DFT results

B20 manganese monogermanide, parallel spin alignment / DFT (PBEsol) / cell length a: 4.682 Å / mass per unit volume: 8.253 g/cm³ / average distance from each atom to its closest neighbor: 2.386 Å [lab value: MnGe (B20 cubic, P213): a = 4.769 Å (10 K, neutron powder diffraction)]
Xe in P63/mmc / HSE06+D3 / cell length a: 4.671 Å / lattice parameter c: 7.622 Å / mass per unit volume: 3.028 g/cm³ / average distance from each atom to its closest neighbor: 4.668 Å [lab value: Xe (P63/mmc): a = 4.34 Å (film, 26 K); Xe (fcc, Fm-3m): density = 3.78 g/cm³ (4 K)]
calcium nitride fluoride (Ca2NF) in Fd-3m / DFT (r2SCAN) / cell length a: 9.951 Å / mass per unit volume: 3.051 g/cm³ / average distance from each atom to its closest neighbor: 2.441 Å
TiMn2Pt in P4/mmm, parallel spin alignment / DFT (PBEsol) / cell length a: 3.747 Å / lattice parameter c: 3.764 Å / mass per unit volume: 11.09 g/cm³ / average distance from each atom to its closest neighbor: 2.649 Å
MgCdHg2Se4 in P3m1, P3m1 configuration, 40% heteroatomic pairs / hybrid DFT (HSE06) / cell length a: 4.334 Å / lattice parameter c: 14.08 Å / mass per unit volume: 6.190 g/cm³ / average distance from each atom to its closest neighbor: 2.637 Å
WCrSi4C6 in P3m1, under biaxial strain of +0.8% in the (0001) plane / DFT (PBEsol) / cell length a: 3.115 Å / lattice parameter c: 15.75 Å / mass per unit volume: 5.274 g/cm³ / average distance from each atom to its closest neighbor: 1.910 Å / distance from silicon to the closest atom in its first coordination shell: 1.883 Å / longest Si bond length in the first coordination shell: 1.940 Å
In2NP in R3m, under 8 GPa / DFT (r2SCAN) / cell length a: 3.735 Å / lattice parameter c: 18.78 Å / mass per unit volume: 6.030 g/cm³ / average distance from each atom to its closest neighbor: 2.227 Å / mean distance between the In site and its first-shell neighbors: 2.206 Å
AlAsSSe3 in P1, under uniaxial strain of -0.8% in the [010] direction / hybrid DFT (HSE06) / cell length a: 5.896 Å / lattice constant b: 5.971 Å / lattice parameter c: 6.234 Å / mass per unit volume: 3.738 g/cm³ / average distance from each atom to its closest neighbor: 2.273 Å / distance from arsenic to the closest atom in its first coordination shell: 2.190 Å
LaCoZn3 in Pm-3m, at 15 GPa / DFT (PBEsol) / cell length a: 4.361 Å / mass per unit volume: 7.889 g/cm³ / average distance from each atom to its closest neighbor: 2.361 Å
Ge3Si5C8 in P3m1 / rev-vdW-DF2 / cell length a: 2.911 Å / lattice parameter c: 25.74 Å / mass per unit volume: 3.995 g/cm³ / average distance from each atom to its closest neighbor: 1.847 Å
H2Ca2O3 in P-3m1, under uniaxial strain of +0.8% in the [11-20] direction / r2SCAN+rVV10 / cell length a: 3.474 Å / lattice parameter c: 7.863 Å / mass per unit volume: 2.617 g/cm³ / average distance from each atom to its closest neighbor: 1.564 Å / distance from calcium to the closest atom in its first coordination shell: 2.332 Å / longest Ca bond length in the first coordination shell: 2.441 Å
AuIn2 in Pnma / DFT (r2SCAN) / cell length a: 7.520 Å / lattice constant b: 4.175 Å / lattice parameter c: 8.617 Å / mass per unit volume: 10.47 g/cm³ / average distance from each atom to its closest neighbor: 2.823 Å / distance from indium to the closest atom in its first coordination shell: 2.750 Å [lab value: AuIn2 (Fm-3m): density = 10.3 g/cm³]
Ni2CuSn4 in R-3m, under biaxial strain of +2% in the (0001) plane / DFT (r2SCAN) / cell length a: 4.263 Å / lattice parameter c: 25.56 Å / mass per unit volume: 8.121 g/cm³ / average distance from each atom to its closest neighbor: 2.585 Å / distance from copper to the closest atom in its first coordination shell: 2.473 Å / longest Cu bond length in the first coordination shell: 2.788 Å
Cd2Mg6S5Te3 in P3m1 / hybrid DFT (HSE06) / cell length a: 4.238 Å / lattice parameter c: 27.82 Å / mass per unit volume: 3.507 g/cm³ / average distance from each atom to its closest neighbor: 2.549 Å / distance from magnesium to the closest atom in its first coordination shell: 2.434 Å / longest Mg bond length in the first coordination shell: 2.796 Å
YCoIr4 in Cmmm, under 5 GPa / DFT (r2SCAN) / cell length a: 5.287 Å / lattice constant b: 8.644 Å / lattice parameter c: 4.209 Å / mass per unit volume: 15.83 g/cm³ / average distance from each atom to its closest neighbor: 2.566 Å / distance from cobalt to the closest atom in its first coordination shell: 2.464 Å
Ta3Nb2CrC6 in P3m1, under uniaxial strain of -3% in the [1-100] direction / DFT (PBEsol) / cell length a: 3.062 Å / lattice parameter c: 15.14 Å / mass per unit volume: 11.32 g/cm³ / average distance from each atom to its closest neighbor: 2.155 Å / distance from carbon to the closest atom in its first coordination shell: 2.068 Å / longest C bond length in the first coordination shell: 2.232 Å
Lu2SnO in P4/nmm, +3% uniaxial strain along [110] / DFT (r2SCAN) / cell length a: 4.454 Å / lattice parameter c: 8.507 Å / mass per unit volume: 9.542 g/cm³ / average distance from each atom to its closest neighbor: 2.469 Å / distance from oxygen to the closest atom in its first coordination shell: 2.231 Å / longest O bond length in the first coordination shell: 2.306 Å
HfMoWN3 in Imm2, under 2.5 GPa / DFT (r2SCAN) / cell length a: 2.887 Å / lattice constant b: 3.897 Å / lattice parameter c: 11.81 Å / mass per unit volume: 12.51 g/cm³ / average distance from each atom to its closest neighbor: 1.997 Å / distance from nitrogen to the closest atom in its first coordination shell: 1.948 Å
YRh3B2 in P6/mmm / DFT (r2SCAN) / cell length a: 5.392 Å / lattice parameter c: 3.124 Å / mass per unit volume: 8.850 g/cm³ / average distance from each atom to its closest neighbor: 2.356 Å
Ga2Al2P3Sb in Cm / hybrid DFT (HSE06) / cell length a: 13.21 Å / lattice constant b: 3.987 Å / lattice parameter c: 6.906 Å / mass per unit volume: 3.785 g/cm³ / average distance from each atom to its closest neighbor: 2.397 Å / conventional unit cell angle β: 100.2 °
Ba2MnP2O8 in C2/m, under biaxial strain of -0.8% in the (001) plane / hybrid DFT (HSE06) / cell length a: 12.11 Å / lattice constant b: 5.250 Å / lattice parameter c: 6.923 Å / mass per unit volume: 4.049 g/cm³ / average distance from each atom to its closest neighbor: 1.747 Å / distance from oxygen to the closest atom in its first coordination shell: 1.522 Å
Ba6ScPbO2 in I4/mmm / DFT (r2SCAN) / cell length a: 7.819 Å / lattice parameter c: 11.03 Å / mass per unit volume: 5.459 g/cm³ / average distance from each atom to its closest neighbor: 2.989 Å
W3Mo4 in Fmm2, under uniaxial strain of -0.8% in the [001] direction / DFT (r2SCAN) / cell length a: 3.168 Å / lattice constant b: 4.490 Å / lattice parameter c: 31.04 Å / mass per unit volume: 14.07 g/cm³ / average distance from each atom to its closest neighbor: 2.722 Å / distance from tungsten to the closest atom in its first coordination shell: 2.724 Å
CaIr2In2 in I4/mmm, +1% uniaxial strain along [001] / DFT (r2SCAN) / cell length a: 4.399 Å / lattice parameter c: 11.24 Å / mass per unit volume: 9.989 g/cm³ / average distance from each atom to its closest neighbor: 2.724 Å / distance from iridium to the closest atom in its first coordination shell: 2.421 Å / longest Ir bond length in the first coordination shell: 2.719 Å
CaCrF6 in R-3 / DFT (r2SCAN) (remark: doubtful: two programs disagree under PBEsol) / cell length a: 5.279 Å / lattice parameter c: 14.23 Å [lab value: a = 5.336, c = 14.153 Å]
CuBiO2 in Pma2 / rev-vdW-DF2 / cell length a: 4.810 Å / lattice constant b: 6.538 Å / lattice parameter c: 4.238 Å / mass per unit volume: 7.588 g/cm³ / average distance from each atom to its closest neighbor: 1.987 Å / distance from bismuth to the closest atom in its first coordination shell: 2.254 Å
C3H3BrN2O3 in P2_1/m, under biaxial strain of -0.5% in the (001) plane / HSE06+D3 / cell length a: 6.797 Å / lattice constant b: 6.359 Å / lattice parameter c: 7.050 Å / mass per unit volume: 2.217 g/cm³ / average distance from each atom to its closest neighbor: 1.270 Å / distance from nitrogen to the closest atom in its first coordination shell: 1.221 Å
Fe2Pt3Ni2 in C2/m / DFT (PBEsol) / cell length a: 8.729 Å / lattice constant b: 2.678 Å / lattice parameter c: 7.729 Å / mass per unit volume: 15.03 g/cm³ / average distance from each atom to its closest neighbor: 2.567 Å / conventional unit cell angle β: 94.99 °
strontium copper tellurate (Sr2CuTeO6) in I4/m / DFT (r2SCAN) / cell length a: 5.424 Å / lattice parameter c: 8.547 Å / mass per unit volume: 6.108 g/cm³ / average distance from each atom to its closest neighbor: 2.072 Å [lab value: a = 5.432, c = 8.467 Å (powder XRD)]
Ge7C in Pmm2, +1% biaxial strain in the (010) plane / DFT (r2SCAN) / cell length a: 3.853 Å / lattice constant b: 7.645 Å / lattice parameter c: 5.451 Å / mass per unit volume: 5.381 g/cm³ / average distance from each atom to its closest neighbor: 2.242 Å / distance from germanium to the closest atom in its first coordination shell: 2.030 Å
Ag2Al in Pmmn, -1% biaxial strain in the (001) plane / DFT (r2SCAN) / cell length a: 2.938 Å / lattice constant b: 3.921 Å / lattice parameter c: 8.594 Å / mass per unit volume: 8.141 g/cm³ / average distance from each atom to its closest neighbor: 2.770 Å / distance from aluminum to the closest atom in its first coordination shell: 2.752 Å [lab value: unstrained Ag2Al (Mg type (hP2), P63/mmc): density = 8.12 g/cm³]
Ca2Pt2GaSn3 in Cm, under 1.5 GPa / DFT (r2SCAN) / cell length a: 10.71 Å / lattice constant b: 4.380 Å / lattice parameter c: 7.304 Å / mass per unit volume: 8.683 g/cm³ / average distance from each atom to its closest neighbor: 2.771 Å / distance from calcium to the closest atom in its first coordination shell: 2.949 Å